DFT results

zinc-blende HgTe, -1% uniaxial strain along [110]
functional: Stillinger-Weber (force field)
atomic volume: 33.6 Å^3/atom
experiment: unstrained HgTe (F-43m): volume = 34.01 Å³/atom (diffraction)

Cl6 Cu2 Ti1 (space group R3)
functional: HSE06+D3(BJ)
calculated E_gap: 2.07 eV

HgAl2 (space group Fm-3m)
functional: PET-OMat-S (machine-learned potential)
remark: without LO-TO splitting
highest phonon wavenumber at q = 0 (without LO–TO splitting): 204 1/cm

AcZn2VN4 (space group I-42m), +1% uniaxial strain along [001]
functional: MACE-MPA-0+D3(BJ) (machine-learned potential)
applied uniaxial stress (σ > 0 for tension): 0.922 GPa

Ca1 Pd2 Sn1 (space group R-3m)
functional: DFT (r2SCAN)
remark: without LO-TO splitting
highest phonon wavenumber at q = 0 (without LO–TO splitting): 215 1/cm

BeGeN2 (space group I-42d), +1.6% biaxial strain in the (100) plane
functional: HSE06+BSE
real part of the complex refractive index at 589 nm with excitonic effects: 2.348

Al2 S4 Sr1 (space group I422)
functional: DD-RSH-CAM
calculated minimum direct band gap: 5.744 eV

CsNbBr6 (space group R-3m)
functional: SCAN+rVV10
atomic volume: 36.6 Å^3/atom

AgAlSe2 (space group P3m1)
functional: MACE-MPA-0+D3(BJ) (machine-learned potential)
atomic volume: 21.0 Å^3/atom
experiment: AgAlSe2 (I-42d): volume = 23.83 Å³/atom (diffraction)

Cs2 Li2 O4 Pt1 (space group C2/m)
functional: DFT (PBEsol)
electron band mass: 1.69 m_e

Bi1 Ca3 H3 P2 Zn3 (space group R3)
functional: PET-OMat-S (machine-learned potential)
bulk elastic modulus: 48 GPa

Al2PSb (space group R3m), +1.2% biaxial strain in the (0001) plane
functional: PET-OMat-S (machine-learned potential)
energy relative to the unstrained structure: 2.840 meV per atom
mean in-plane stress σ∥ (positive = tensile): 1.501 GPa

As1 Bi1 Sb2 Y4 (space group Cmmm)
functional: DFT (r2SCAN)
unit-cell edge length a: 8.711 angstrom
unit cell dimension b: 12.29 angstrom
c lattice constant: 4.328 angstrom
density: 6.332 g/cc
mean distance to the closest neighbouring atom: 3.025 angstrom
minimum first-shell distance around Bi: 3.162 angstrom

Al2 K1 O4 Rb1 (space group I-4)
functional: HSE06+BSE
binding energy Eb of the lowest-energy direct exciton: 0.710 eV
real part of the complex refractive index at 589 nm with excitonic effects: 1.728

Pt1 Se1 (space group R3m)
functional: HISS
atomic volume: 18.8 Å^3/atom

Cs2SeF2Cl4 (space group I4/mmm), +2.25% uniaxial strain along [110], other dimensions held
functional: DFT (r2SCAN)
mean distance to the closest neighbouring atom: 2.524 angstrom
minimum first-shell distance around Se: 1.913 angstrom
maximum first-shell bond length around selenium: 1.913 angstrom